Computed values

With DFT-PBEsol, we obtain for KLaSn2O6 (space group P4/mmm) a V/N of 13 Å^3/atom.
With DFT-PBEsol, we obtain for Y2Sc2AlN5 (space group Cm) (-2.4% uniaxial strain along [100]) a reciprocal of the direction-averaged inverse hole effective mass of 0.468 m0, a strain-induced change in total energy of 7.400 meV atom⁻¹ and a uniaxial stress (tension positive) of -8.225 GPa.
With vdW-DF2, we obtain for GeTiO3 (space group R-3) an electron effective mass m* of 1.55 m0.
With HSE06@PBE, we obtain for thortveitite-type In2Ge2O7 (space group C2/m) (+2.4% (010) biaxial strain) a theoretical direct gap E_g,dir of 3.281 eV. Measurements on unstrained In2Ge2O7 (C2/m) find a band gap of 4.43 eV.
With DFT-PBEsol, we obtain for Ag2SeP (space group R-3m) (5 GPa) a unit cell dimension a of 3.745 Å, a length of lattice vector c of 17.30 Å, a crystal density of 7.721 g/cm^3, an average nearest-neighbor distance ⟨d_NN⟩ of 2.566 Å, a minimum distance from P to its nearest neighbors of 2.531 Å and a first-shell P bond distance (max.) of 2.531 Å.
With Stillinger-Weber (force field), we obtain for ordered Cd0.5Zn0.5Se0.5Te0.5 (space group P3m1) a V/N of 28 Å^3/atom.
With rev-vdW-DF2, we obtain for ordered CdS0.5Se0.5 (space group Amm2) a crystal density of 6.038 g/cm^3, an average nearest-neighbor distance ⟨d_NN⟩ of 2.683 Å, a unit cell dimension a of 3.891 Å, a length of lattice vector b of 3.819 Å, a length of lattice vector c of 12.43 Å and an average distance from the Cd site to its 5 nearest neighbors of 2.743 Å.
With DFT-r2SCAN, we obtain for ordered Si0.5Ge0.125Sn0.375 (space group P2) a minimum distance from Sn to its nearest neighbors of 2.579 Å and a first-shell Sn bond distance (max.) of 2.729 Å.
Calculations on IrAl5Cu (space group P-6m2) (+4.5% (0001) biaxial strain) with DFT-PBE (remark: doubtful) yield a mean density of states in a window of roughly ±0.4 eV centred on E_F of 0.398 states/eV per atom and a strain-induced change in total energy of 22.14 meV atom⁻¹.
With rev-vdW-DF2, we obtain for AgCuAl2 (space group P4mm) (with the lattice vectors of AgCuIn2) (remark: doubtful) an average band velocity magnitude at E_F of 9.211 10⁵ m/s.
With DFT-PBE, we obtain for ScLuAl2O6 (space group R3) an electron effective mass m* of 3.30 m0.
With DFT-PBE, we obtain for PtPdSi (space group F-43m) (+1.5% axial strain in the [001] direction) (remark: doubtful) a mean density of states in a window of roughly ±0.2 eV centred on E_F of 1.175 states/eV per atom, an average band velocity magnitude at E_F of 3.368 10⁵ m/s, a strain-induced change in total energy of -4.784 meV atom⁻¹ and a uniaxial stress (tension positive) of 23.88 GPa.
With PBEsol+D3, we obtain for InAl2N3 (space group P3m1) (-2% uniaxial strain along [1-100]) a theoretical direct gap E_g,dir of 0.581 eV.
Calculations on LuTiAl2O6 (space group P4/mmm) with DFT-PBEsol yield a V/N of 10 Å^3/atom.
With DFT (LDA), we obtain for TiMoAl6 (space group P4/mmm) a mean density of states in a window of roughly ±0.2 eV centred on E_F of 0.338 states/eV per atom.
Calculations on B2 HfRu (-3% (110) biaxial strain) with DFT-PBEsol yield a mean density of states in a window of roughly ±0.2 eV centred on E_F of 0.233 states/eV per atom, a strain-induced change in total energy of 36.73 meV atom⁻¹ and a half-trace of the in-plane stress tensor (compression negative) of -12.59 GPa.
Calculations on HfZrTiN3 (space group Imm2) (+1.6% biaxial strain parallel to (001), zero out-of-plane strain) with DFT-PBE yield a mean density of states in a window of roughly ±0.2 eV centred on E_F of 0.414 states/eV per atom, a strain-induced change in total energy of 10.36 meV atom⁻¹ and a half-trace of the in-plane stress tensor (compression negative) of 9.165 GPa.
With DFT-PBE, we obtain for Li2In3Sn2Pb (space group Pmmm) (+1.5% (001) biaxial strain) a D(E_F) of 0.443 states/eV per atom and a half-trace of the in-plane stress tensor (compression negative) of 0.140 GPa.
With DFT-PBE, we obtain for CoAg (space group P-3m1) (on the lattice of CoCu) a magnetic moment of 0.8 μB per atom.
Calculations on half-Heusler TaFeSb (space group F-43m) (-1.5% uniaxial strain along [110]) with GW (G0W0 from PBE) yield a theoretical band gap of 0.5 eV. In experiments on unstrained TaFeSb (F-43m), the band gap is 0.53 eV (room-temperature FTIR reflectance).
With DFT-PBE, we obtain for a 2D sheet of HfSSe a theoretical direct gap E_g,dir of 1.699 eV.
Calculations on MoAg (space group Cmmm) (+1.5% uniaxial strain along [100]) with DFT-PBEsol yield a first-shell Ag bond distance (max.) of 3.403 Å.
With PW91, we obtain for ordered Zr0.5Ti0.5Si (space group Pmmm) a mean density of states in a window of roughly ±0.2 eV centred on E_F of 0.513 states/eV per atom and an average band velocity magnitude at E_F of 4.492 10⁵ m/s.
Calculations on rock salt TiN with DFT-PBEsol yield an elastic stiffness constant C44 of 171.0 GPa. Experiment gives TiN (Fm-3m) a C44 of 163 GPa (cubic).